First-principles data

rock-salt SnTe [Fm-3m, cubic], +2.25% biaxial strain in the (0001) plane by DFT (PBEsol) → a 6.337 Å, ρ 6.437 g/cm^3, average nearest-neighbor distance 3.168 Å, shortest Te nearest-neighbour distance 3.168 Å, maximum first-shell Te–neighbour separation r_max 3.169 Å, strain perpendicular to the (0001) plane -2.283 %; vs experimental value: unstrained SnTe (Fm-3m): a = 6.31 Å (single crystal, single-crystal X-ray diffraction), density 6.47 g/cm³
SSe₃W₂ [P3m1, trigonal], -0.5% uniaxial strain along [1-100] by PBE+D3(BJ) → a 3.232 Å, length of lattice vector c 12.62 Å, ρ 9.230 g/cm^3, average nearest-neighbor distance 2.489 Å, shortest W nearest-neighbour distance 2.415 Å, maximum first-shell W–neighbour separation r_max 2.536 Å
Bi₂GeSe₂Te₂, freestanding sheet by DFT (PBE) → a 4.234 Å, average nearest-neighbor distance 2.950 Å, vertical distance between the top and bottom atoms 10.84 Å, shortest Se nearest-neighbour distance 2.900 Å, maximum first-shell Se–neighbour separation r_max 3.291 Å
CoFe₂Pd [Pmmm, orthorhombic], -1.5% biaxial strain in the (010) plane by DFT (PBEsol) → a 2.673 Å, unit-cell parameter b 5.793 Å, length of lattice vector c 9.355 Å, ρ 9.529 g/cm^3, average nearest-neighbor distance 2.441 Å, shortest Co nearest-neighbour distance 2.441 Å
Ag₅In₃O₄ [C2/m, monoclinic] by DFT (PBEsol) → a 10.49 Å, unit-cell parameter b 6.241 Å, length of lattice vector c 7.598 Å, ρ 7.116 g/cm^3, average nearest-neighbor distance 2.280 Å, conventional-cell β 117.2 degrees
D022-Ga₃Ti, -1% uniaxial strain along [110] by DFT (PBE) → a 3.785 Å, length of lattice vector c 8.833 Å, ρ 6.748 g/cm^3, average nearest-neighbor distance 2.662 Å, shortest Ti nearest-neighbour distance 2.662 Å, maximum first-shell Ti–neighbour separation r_max 2.908 Å; vs experimental value: unstrained Ga3Ti (D022, I4/mmm): a = 3.789, c = 8.734 Å
MgZn3S2Se2 [P3m1] by DFT (PBEsol) → a 3.937 Å, length of lattice vector c 12.88 Å, ρ 4.248 g/cm^3, average nearest-neighbor distance 2.367 Å, shortest Mg nearest-neighbour distance 2.416 Å, maximum first-shell Mg–neighbour separation r_max 2.579 Å
AsGa₃PSb [Imm2, orthorhombic], -1.2% uniaxial strain along [001] by DFT (PBEsol) → a 4.075 Å, unit-cell parameter b 4.076 Å, length of lattice vector c 16.97 Å, ρ 5.147 g/cm^3, average nearest-neighbor distance 2.452 Å, shortest Sb nearest-neighbour distance 2.584 Å
Ba3ZrTi2O9 [Pmm2] by DFT (r2SCAN) → a 4.077 Å, unit-cell parameter b 12.10 Å, length of lattice vector c 4.160 Å, ρ 6.011 g/cm^3, average nearest-neighbor distance 2.124 Å, shortest O nearest-neighbour distance 1.830 Å
AsNa₃Se₄ [P-42₁c, tetragonal], +0.75% biaxial strain in the (001) plane by DFT (PBEsol) → a 7.331 Å, length of lattice vector c 7.265 Å, ρ 3.910 g/cm^3, average nearest-neighbor distance 2.586 Å, shortest Na nearest-neighbour distance 2.980 Å, maximum first-shell Na–neighbour separation r_max 3.734 Å
Cu₆NbTaTe₈ [P-42m, tetragonal], -0.8% biaxial strain in the (110) plane by DFT (PBEsol) → a 5.850 Å, length of lattice vector c 11.62 Å, ρ 6.996 g/cm^3, average nearest-neighbor distance 2.577 Å, shortest Nb nearest-neighbour distance 2.643 Å, maximum first-shell Nb–neighbour separation r_max 2.925 Å
paraelectric LiO₃Ta by DFT (r2SCAN) → a 5.187 Å, length of lattice vector c 13.70 Å, ρ 7.363 g/cm^3, average nearest-neighbor distance 1.968 Å, shortest Ta nearest-neighbour distance 1.986 Å, maximum first-shell Ta–neighbour separation r_max 1.986 Å; vs experimental value: a = 5.22, c = 13.763 Å (trigonal); LiO3Ta (R3c): density 7.454 g/cm³
TaNbW2O8 [Cmm2], -1% biaxial strain in the (010) plane by DFT (r2SCAN) → a 6.901 Å, unit-cell parameter b 7.012 Å, length of lattice vector c 5.633 Å, ρ 9.377 g/cm^3, average nearest-neighbor distance 1.985 Å, shortest O nearest-neighbour distance 1.910 Å
Bi₂GeI₂ [R-3m, rhombohedral], -2.4% biaxial strain in the (0001) plane by PBE+D3(BJ) → a 4.199 Å, length of lattice vector c 31.97 Å, ρ 7.597 g/cm^3, average nearest-neighbor distance 3.034 Å, shortest I nearest-neighbour distance 3.242 Å, maximum first-shell I–neighbour separation r_max 3.242 Å
MnFeCo6 [P4/mmm], -2.4% uniaxial strain along [110] by DFT (LDA) → a 3.351 Å, length of lattice vector c 6.863 Å, ρ 10.01 g/cm^3, average nearest-neighbor distance 2.340 Å, shortest Fe nearest-neighbour distance 2.340 Å, maximum first-shell Fe–neighbour separation r_max 2.413 Å
PPbSY [P4/mmm, tetragonal] by DFT (PBE) → a 4.108 Å, length of lattice vector c 5.840 Å, ρ 6.052 g/cm^3, average nearest-neighbor distance 2.905 Å, shortest Y nearest-neighbour distance 2.905 Å, maximum first-shell Y–neighbour separation r_max 2.920 Å